HISS run on intermetallic W3In in P4/mmm finished: bulk elastic modulus = 215 GPa
r2SCAN meta-GGA run on ZnGeO3 in R32 finished: bulk elastic modulus = 211 GPa
GGA-PBEsol run on MgAu2CoC (magnesium gold cobalt carbide) in P4/mmm, with the lattice vectors of MgRh2CoC finished: bulk elastic modulus = 292 GPa
MACE-MPA-0 (machine-learned potential) run on In6BAs7 in R3m finished: bulk elastic modulus = 55 GPa
GGA-PBEsol run on intermetallic WCu7 in Fm-3m finished: bulk elastic modulus = 183 GPa
GGA-PBEsol run on TiYNO2 in I212121 finished: bulk elastic modulus = 201 GPa
DFT-LDA run on double perovskite Ba2NaO6I finished: bulk elastic modulus = 104 GPa
r2SCAN meta-GGA run on Na3P (sodium phosphide) in Pm-3m finished: bulk elastic modulus = 14 GPa [experiment: Na3P (hexagonal Na3As-type, P63/mmc): bulk modulus = 26.5 GPa (powder, 300 K, XRD pressure-volume data)]
r2SCAN meta-GGA run on Ta2Ge (tantalum germanide) in I4/mmm finished: bulk elastic modulus = 197 GPa
GGA-PBEsol run on NiGeO3 in R32, 88% unlike-species pairs, R32 ordering (remark: not the ground state) finished: bulk elastic modulus = 220 GPa
r2SCAN meta-GGA run on BaSr2CaTe4 in P2/m finished: bulk elastic modulus = 35 GPa
r2SCAN meta-GGA run on SrSi4O9 in P-6c2, with the lattice vectors of BaSi4O9 finished: bulk elastic modulus = 129 GPa